First-principles data

compound & space group & theory & result & expt. \\
\hline
CrTa12O33 & C2 & HSE06 & calculated E$_g$^dir 3.28 eV & - \\
CuPS3 & P42/mnm & r2SCAN+rVV10 & calculated E$_g$^dir 1.07 eV & - \\
Ca$_3$O(CO$_4$) & Pnma & HSE06 & calculated E$_g$^dir 6.66 eV & - \\
zinc orthoborate & P-1 & HSE06 & calculated E$_g$^dir 4.84 eV; crystal density 4.08 g cm⁻³; ΔE vs. competing phases 15 meV atom⁻¹ & - \\
actinium iron oxide AcFeO$_3$ & R-3c & r2SCAN+U & calculated E$_g$^dir 2.81 eV & - \\
lead hafnate & R3c & HSE06 & calculated E$_g$^dir 4.08 eV; calculated band gap including spin-orbit coupling 3.78 eV & PbHfO3 (perovskite, Pbam): band gap 3.4 eV (optical measurement) \\
cadmium manganese telluride CdMnTe$_2$ & P-4m2 & HSE06 & calculated E$_g$^dir 2.47 eV; calculated band gap including spin-orbit coupling 2.28 eV & CdMnTe2 (alloy, F-43m): band gap 2.1 eV (293 K, optical absorption edge) \\
RbKTiO$_2$(O$_2$) & Cc & HSE06 & calculated E$_g$^dir 5.00 eV; calculated band gap including spin-orbit coupling 4.94 eV; crystal density 3.58 g cm⁻³; ΔE vs. competing phases 40 meV atom⁻¹ & - \\
Be3P2 & P-4m2 & r2SCAN & calculated E$_g$^dir 1.10 eV & - \\
CaZr(SO4)F4 & I-4 & HSE06 & calculated E$_g$^dir 7.05 eV; crystal density 3.58 g cm⁻³; ΔE vs. competing phases 72 meV atom⁻¹ & - \\
In$_2$Se$_2$S & I4$_1$/amd & HSE06 & calculated E$_g$^dir 1.48 eV & - \\
NaLa(O$_2$)$_2$ & Pc & r2SCAN & calculated E$_g$^dir 3.75 eV & - \\
Al2Te3 & Cmc21 & HSE06 & calculated E$_g$^dir 2.55 eV; calculated band gap including spin-orbit coupling 2.08 eV & Al2Te3 (hexagonal, P63mc): band gap 2.3 eV; Al2Te3 (phase not stated): band gap 2.5 eV \\
LiTiSiO$_4$ & Cmcm & HSE06 & calculated E$_g$^dir 3.15 eV; crystal density 3.49 g cm⁻³; ΔE vs. competing phases 5 meV atom⁻¹ & - \\
Ag$_2$AlBSe$_4$ & I-4 & r2SCANh & calculated E$_g$^dir 2.48 eV; calculated band gap including spin-orbit coupling 2.42 eV; crystal density 5.43 g cm⁻³; ΔE vs. competing phases 32 meV atom⁻¹ & - \\
magnesium nickel oxide MgNiO$_2$ & P4/mmm & r2SCAN+U & calculated E$_g$^dir 3.95 eV & - \\
Ba$_3$MgAs$_2$F$_2$ & P-1 & r2SCAN & calculated E$_g$^dir 1.72 eV; calculated band gap including spin-orbit coupling 1.65 eV & - \\
ordered Hf$_{1.5}$Zr$_{1.5}$O$_5$Se & P2$_1$/c & HSE06 & calculated E$_g$^dir 1.65 eV & - \\
platinum titanium oxide PtTi$_2$O$_6$ & P4$_2$/mnm & HSE06 & calculated E$_g$^dir 2.52 eV & - \\
manganese zirconium selenide MnZr$_3$Se$_7$ & P-3 & HSE06 & calculated E$_g$^dir 1.41 eV & - \\
thorium osmium phosphide ThOs$_2$P$_2$ & Pnma & HSE06 & calculated E$_g$^dir 0.75 eV; calculated band gap including spin-orbit coupling 0.59 eV & - \\
KCuHfTeSe$_2$ & C2/m & HSE06 & calculated E$_g$^dir 0.49 eV; calculated band gap including spin-orbit coupling 0.40 eV & - \\
InVF3 & Pm-3m & HSE06 & calculated E$_g$^dir 2.23 eV & - \\
ordered Cd$_{0.2}$Zn$_{0.8}$Te & P3m1 & HSE06 & calculated E$_g$^dir 1.86 eV & - \\
bismuth copper oxytelluride & P4/nmm & HSE06 & calculated E$_g$^dir 0.77 eV; calculated band gap including spin-orbit coupling 0.25 eV; crystal density 8.88 g cm⁻³; ΔE vs. competing phases 7 meV atom⁻¹ & band gap 0.4 eV (optical measurement) \\
ordered MgSn$_{0.5}$Si$_{0.5}$N$_2$ & Pc & HSE06 & calculated E$_g$^dir 3.82 eV; calculated band gap including spin-orbit coupling 3.63 eV & - \\
strontium magnesium arsenide SrMg$_2$As$_2$ & P-3m1 & HSE06 & calculated E$_g$^dir 2.38 eV; calculated band gap including spin-orbit coupling 1.85 eV & - \\
lithium indium oxide & R-3m & HSE06 & calculated E$_g$^dir 4.10 eV; calculated band gap including spin-orbit coupling 3.98 eV & LiInO2 (I41/amd): optical gap 4.0 eV (from a Tauc plot, at an unstated temperature, by diffuse reflectance, on a powder) \\
BaIn$_2$SiSe$_2$S$_4$ & P1 & HSE06+D3 & calculated E$_g$^dir 3.13 eV; calculated band gap including spin-orbit coupling 2.99 eV; crystal density 4.52 g cm⁻³; ΔE vs. competing phases -2 meV atom⁻¹ & - \\
LiPaO3 & R-3 & HSE06 & calculated E$_g$^dir 5.14 eV & - \\
CuBTe2 & I-42d & HSE06+D3 & calculated E$_g$^dir 1.76 eV; calculated band gap including spin-orbit coupling 1.58 eV; crystal density 6.61 g cm⁻³; ΔE vs. competing phases 114 meV atom⁻¹ & - \\
Na2InGaSe4 & P2/m & HSE06 & calculated E$_g$^dir 1.70 eV; calculated band gap including spin-orbit coupling 1.69 eV; crystal density 4.64 g cm⁻³; ΔE vs. competing phases 50 meV atom⁻¹ & - \\